We ran r2SCAN meta-GGA on TaMoReB₆ (No. 156) (spin-restricted) and found that its bulk modulus is 316 GPa.

We ran r2SCAN+rVV10 on Cr3GeN (P-421m) and found that its enthalpy of formation is -0.35 eV per atom.

When Be₆B₂O₉ (No. 4) is calculated with r2SCAN meta-GGA, the shear modulus is 162 GPa and the Young modulus is 391 GPa.

When Rb₂WNCl₅ (No. 139) is calculated with r2SCAN+rVV10, the enthalpy of formation is -1.59 eV per atom.

When Zr₆Ni₁₆Ge₇ (No. 225) is calculated with r2SCAN meta-GGA, the volume is 13.3 Å³/atom.

We ran r2SCAN+rVV10 on PbCdSe₂ (No. 186) and found that its volume is 29.3 Å³/atom.

When ZrHg (No. 123) is calculated with r2SCAN meta-GGA, the volume is 21.4 Å³/atom. In the lab, ZrHg (P4/mmm) shows a volume of 20.65 Å³/atom (diffraction).

We ran r2SCAN meta-GGA on ErRhGeH (No. 62) and found that its enthalpy of formation is -0.88 eV per atom.

We ran r2SCAN meta-GGA on V3Sn (Cmcm) and found that its net magnetization is 0.14 μ_B/atom.

We ran r2SCAN meta-GGA on LaYIr₄ (No. 166) and found that its bulk modulus is 199 GPa.

We ran DFT (PBE) on B₄O₅S (No. 9) and found that its ρ is 1.21 g cm⁻³, its energy relative to competing phases is -10 meV/atom and its energy of cohesion is 6.42 eV per atom.

We ran DFT (PBE) on CaPt (Cmcm) (no spin) and found that its volume is 23.4 Å³/atom.

When AuP (No. 139) is calculated with HSE06 hybrid DFT, the theoretical bandgap energy is 0.61 eV.

When spinel cobalt ferrite (transition: Curie) is calculated with r2SCAN+U fit to orders, the Curie-Weiss temperature from energy mapping is -308 K, the spin-wave bandwidth from exchange constants fitted to magnetic orderings is 89 meV and the spin-wave stiffness D from energy mapping is 109 meV Å². In the lab, it shows a Curie-Weiss temperature of 812 K (inverse spinel).

We ran PBEsol+DMFT at 600 K with a fixed double counting, paramagnetic on NiZr4S8 (P3m1) (double counting: fixed, kelvin: 600) and found that its paramagnetic DMFT band gap is 0.0 eV, its DFT+DMFT mass enhancement factor is 2.7, its DMFT electronic specific heat coefficient per formula unit is 7.4 mJ/(mol K²), its largest long-lived local moment along one axis in paramagnetic DMFT is 0.6 μ_B and its maximum DMFT instantaneous local moment √⟨m_z²⟩ is 1.05 μ_B.

We ran r2SCAN meta-GGA on KBa₂Nb₃O₁₀ (No. 107) and found that its net magnetization is 0.00 μ_B/atom.